Formula  Space group  Functional  E_form [eV/atom]  measured
O26Si4Sr3Ta6  P-62m  HSE06 hybrid DFT  -3.1  -
LiO6OsPr2  P21/c  r2SCAN meta-GGA  -2.6  -
PbNiO3  R3c  r2SCAN meta-GGA  -1.1  -
GaTa  P4/mmm  r2SCAN meta-GGA  -0.2  -
orthorhombic MgN2Si  -  r²SCAN+rVV10  -1.4  -
Li2Ni3AlO6  C2  r²SCAN+U  -1.9  -
KO6SbW  Ima2  r²SCAN+rVV10  -2.1  -
BaGeSe4Zn  Ama2  r2SCAN meta-GGA  -1.1  -
Al2O6Sr3  R-3  HSE06 hybrid DFT  -3.0  Al2O6Sr3 (Pa-3): formation enthalpy -3544.7 kJ/mol, or -3.3398 eV/atom (298 K)
B-type Lu2O3  -  HSE06 hybrid DFT  -3.6  Lu2O3 (Ia-3): formation enthalpy -3.891 eV/atom (powder, 298.15 K, assessed combustion calorimetry)
Mg3Rh4Sc  R-3m  r2SCAN meta-GGA  -0.7  -
C2InZr4  Cmcm  r2SCAN meta-GGA  -0.7  -
Ce5O12Ti2  C2/m  r2SCAN meta-GGA  -3.7  -
C2NiTi4  Cmcm  r2SCAN meta-GGA  -0.7  -
HgO6Rb2Te2  R-3m  HSE06 hybrid DFT  -1.1  -
LaRu2Si2  I4/mmm  DFT (PBEsol)  -0.9  -